tetragonal WSi2 (I4/mmm): calculated and measured properties

Density
- expt.: 9.857 g/cm³ (tetragonal)
- expt.: 9.8 g/cm³
- expt.: 9.75 g/cm³ (MoSi2 type (C11b), X-ray density)
- calculated, DFT (LDA): 10.11 g/cm³
- calculated, DFT-r2SCAN: 9.9 g/cm³
- calculated, DFT-PBE: 9.714 g/cm³
- calculated, revTPSS: 10 g/cm³
- calculated, r²SCAN+rVV10: 9.95 g/cm³
- calculated, MS2: 9.96 g/cm³
- calculated, DFT-PBEsol: 9.93 g/cm³

C33
- expt.: 552.3 GPa
- calculated, vdW-DF2: 438 GPa
- calculated, DFT-PBEsol: 564 GPa
- calculated, PBE+D3: 578 GPa
- calculated, PBE0: 608 GPa
- calculated, DFT-HSE06: 599 GPa
- calculated, DFT-r2SCAN: 586 GPa
- calculated, DFT-PBE: 530.3 GPa
- calculated, HSE06+D3: 658 GPa
- calculated, AM05: 578 GPa
- calculated, RPBE: 518 GPa
- calculated, MS2: 575 GPa
- calculated, BEEF-vdW: 541 GPa
- calculated, revPBE+D3: 608 GPa
- calculated, DFT (LDA): 576.3 GPa

Lattice thermal conductivity at 300 K
- expt.: 45 W/(m K) (thermal conductivity, tetragonal)
- expt.: 47.7 W/(m K) (thermal conductivity, 293 K)
- expt.: 0.48 W/(cm K), or 48 W/(m K) (thermal conductivity, tetragonal)
- calculated, DFT-r2SCAN: 30 W/(m K)

Volume
- expt.: 13.48 Å³/atom (diffraction)
- calculated, SevenNet-l3i5 (machine-learned potential): 13.7 Å³/atom
- calculated, MACE-MPA-0 (a learned potential that was trained on PBE), at its own relaxed structure and not DFT's: 13.51 Å³/atom
- calculated, revTPSS: 13.28 Å³/atom
- calculated, MACE-MPA-0 (machine-learned potential): 13.51 Å³/atom
- calculated, r²SCAN+rVV10: 13.35 Å³/atom
- calculated, DFT (LDA): 13.14 Å³/atom
- calculated, DFT-r2SCAN: 13.42 Å³/atom
- calculated, PBE0: 13.34 Å³/atom
- calculated, optB88-vdW: 13.82 Å³/atom
- calculated, rev-vdW-DF2: 13.66 Å³/atom
- calculated, PET-OMat-S (machine-learned potential): 13.67 Å³/atom
- calculated, DFT-PBE: 13.67 Å³/atom
- calculated, DFT-HSE06: 13.31 Å³/atom
- calculated, DFT-PBEsol: 13.38 Å³/atom

C44
- expt.: 211.6 GPa
- calculated, BLYP: 166 GPa
- calculated, DFT (LDA): 215 GPa
- calculated, r²SCANh: 231 GPa
- calculated, rVV10: 194 GPa
- calculated, DFT-PBEsol: 211 GPa
- calculated, BEEF-vdW: 204 GPa
- calculated, PBE0: 232 GPa
- calculated, HSE06+D3: 252 GPa
- calculated, DFT-PBE: 199 GPa
- calculated, vdW-DF3-opt2: 200 GPa
- calculated, rev-vdW-DF2: 199 GPa
- calculated, DFT-r2SCAN: 220 GPa
- calculated, PET-MAD-S 1.6 (machine-learned potential): 182.4 GPa
- calculated, DFT-HSE06: 228 GPa

Lattice constant c
- expt.: 7.835 Å (MoSi2 type)
- expt.: 7.868 Å (tetragonal)
- calculated, vdW-DF-cx: 7.837 Å
- calculated, DFT-PBE: 7.868 Å
- calculated, vdW-DF2: 7.987 Å
- calculated, PBE0: 7.798 Å
- calculated, DFT-r2SCAN: 7.805 Å
- calculated, revTPSS: 7.813 Å
- calculated, r²SCAN-L: 7.819 Å
- calculated, rev-vdW-DF2: 7.855 Å
- calculated, DFT (LDA): 7.772 Å
- calculated, r²SCANh: 7.787 Å
- calculated, optB86b-vdW: 7.853 Å
- calculated, RPBE: 7.897 Å
- calculated, DFT-PBEsol: 7.819 Å
- calculated, optB88-vdW: 7.882 Å

Thermal expansion at 300 K
- expt.: 8.31 10⁻⁶/K (298 to 1273 K)
- expt.: 7.9 10⁻⁶/K (tetragonal)
- expt.: 8.2 10⁻⁶/K (tetragonal)
- expt.: 8.21 10⁻⁶/K (273 to 1273 K)
- calculated, DFT-r2SCAN: 6.4 10⁻⁶/K
- calculated, r²SCAN, quasi-harmonic to first order: 6.4 10⁻⁶/K

Poisson's ratio
- expt.: 0.14
- expt.: 0.15 (single crystal, ultrasonic pulse echo at room temperature)
- calculated, B3LYP: 0.155
- calculated, SCAN: 0.17
- calculated, DFT (LDA): 0.166
- calculated, DFT-r2SCAN: 0.158
- calculated, DFT-PBE: 0.163
- calculated, PBE0: 0.156
- calculated, DFT-HSE06: 0.157
- calculated, r²SCAN+rVV10: 0.158
- calculated, revPBE+D3: 0.159
- calculated, DFT-PBEsol: 0.167
- calculated, PBE+D3: 0.162
- calculated, OFR2: 0.165
- calculated, vdW-DF3-opt2: 0.164
- calculated, rev-vdW-DF2: 0.164

Bulk modulus
- expt.: 222 GPa
- calculated, r²SCAN+D4: 240 GPa
- calculated, DFT-PBEsol: 233.1 GPa
- calculated, PBE0: 245 GPa
- calculated, optB86b-vdW: 221 GPa
- calculated, vdW-DF3-opt2: 221 GPa
- calculated, DFT-PBE: 218.8 GPa
- calculated, SCAN: 235 GPa
- calculated, vdW-DF2: 176 GPa
- calculated, DFT-HSE06: 243 GPa
- calculated, vdW-DF-cx: 228 GPa
- calculated, DFT-r2SCAN: 235 GPa
- calculated, the RPA on the bulk modulus (on r²SCAN's orbitals): 229 GPa
- calculated, BEEF-vdW: 222 GPa
- calculated, r²SCAN+rVV10: 238 GPa

Plasma energy
- expt.: 1.7 eV (in the basal plane, optical)
- expt.: 1.8 eV (along c, optical)
- calculated, r²SCAN, from the optical spectrum: 2.72 eV
- calculated, PBEsol with spin–orbit coupling: 2.7 eV
- calculated, r²SCAN, from the Fermi surface: 2.73 eV
- calculated, DFT-PBEsol: 2.79 eV
- calculated, DFT-r2SCAN: 2.72 eV